First-principles data

SnSSe (P-3m1), +1% biaxial strain in the (0001) plane by PBE+D3(BJ) → electron effective mass 0.32 m0
Bi3SbTe6, two-dimensional crystal, -1.5% equibiaxial in-plane strain by GGA-PBEsol → electron effective mass 0.09 m0
orthorhombic CdSnO2 (Cmc21, no. 36) by rev-vdW-DF2 → electron effective mass 0.24 m0
trigonal Zn5MgO6 (P3m1, no. 156) by GGA-PBE → electron effective mass 0.18 m0
trigonal ordered MoSe1.5Te0.5 (P3m1, no. 156) by r²SCAN → electron effective mass 0.53 m0
cubic YKCs2F6 (Fm-3m, no. 225) by GGA-PBEsol → electron effective mass 0.46 m0
otavite (CdCO3) by r²SCAN → electron effective mass 0.57 m0
monoclinic ordered Mg0.25Zn0.75O (Pm, no. 6) by PBE+D3 → electron effective mass 0.21 m0
trigonal LuYLa2O6 (P3m1, no. 156), (0001) biaxial strain, ε = -0.75% by GGA-PBEsol → electron effective mass 1.06 m0
tetragonal LaNaCs2Cl6 (P4/mmm, no. 123), under 2 GPa by r²SCAN → electron effective mass 1.80 m0
CdSnS2 (R3m), -0.75% uniaxial strain along [1-100] by PBE+D3(BJ) → electron effective mass 0.54 m0
monoclinic Ti2SrBaO6 (Cm, no. 8), strained +1.8% in shear between [100] and [010] by GGA-PBE → electron effective mass 0.91 m0
rhombohedral Al2GaScO6 (R32, no. 155), 75% unlike-species pairs, R32 ordering by GGA-PBEsol → electron effective mass 0.50 m0
trigonal GaB2As2Sb (P3m1, no. 156) by LDA (remark: doubtful: the gap is so narrow that the bands may be inverted) → electron effective mass 0.18 m0
orthorhombic Zn2MgO3 (Cmc21, no. 36), ε_[010] = -2%, uniaxial by GGA-PBEsol → electron effective mass 0.23 m0
8H-ZnS, (0001) biaxial strain, ε = +1.6% by GGA-PBE → electron effective mass 0.17 m0; vs experimental value: unstrained ZnS (F-43m): electron mass 0.2 m_e (infrared cyclotron resonance in pulsed fields)
cubic perovskite NbLiO3 by mBJ (remark: doubtful) → electron effective mass 0.50 m0
rhombohedral Ca3BN2Br3 (R32, no. 155), (0001) biaxial strain, ε = +1% by GGA-PBEsol → electron effective mass 0.38 m0
rhombohedral NbTaLi2O6 (R3, no. 146), (0001) biaxial strain, ε = +0.75% by GGA-PBE (remark: doubtful) → electron effective mass 2.92 m0
C3Si2 (R3m), +1.5% biaxial strain in the (0001) plane, other dimensions held by GFN1-xTB (tight binding) → electron effective mass 0.63 m0
La2LuAlO6 (C2/m), -3.6% uniaxial strain along [010] by GGA-PBEsol → electron effective mass 1.16 m0
monoclinic MnBiS3 (C2/m, no. 12), (010) biaxial strain, ε = +0.75% by LDA → electron effective mass 0.52 m0
SnGeC2 (Cm) by GGA-PBEsol (remark: doubtful) → electron effective mass 0.19 m0
rhombohedral SnHfZn2O6 (R3, no. 146), strained +1.5% in shear between [0001] and [11-20] by GGA-PBE → electron effective mass 0.28 m0
Pb2ZrSnO6 (Amm2), -1% biaxial strain in the (001) plane by GGA-PBEsol → electron effective mass 0.33 m0
monoclinic ZrSi3O8 (C2, no. 5) by LAK → electron effective mass 0.63 m0
PbSnSeTe (R3m) by GGA-PBE (remark: doubtful: the gap is so narrow that the bands may be inverted) → electron effective mass 0.11 m0
WMoSe2Te2 (Cm), +2.4% uniaxial strain along [010] by LDA → electron effective mass 0.55 m0
orthorhombic Ag2SO4 (Fddd), -1% biaxial strain in the (100) plane by r²SCAN → electron effective mass 0.47 m0
ordered Hf0.5Zr0.5S2, two-dimensional crystal, uniaxially strained in-plane by +1%, normal to a shortest lattice vector by GGA-PBE → electron effective mass 0.46 m0
hexagonal Cs3IBr2 (P-6m2, no. 187) by r²SCAN → electron effective mass 0.40 m0
trigonal SnLi2F6 (P-31m, no. 162) by LDA (VWN) → electron effective mass 0.79 m0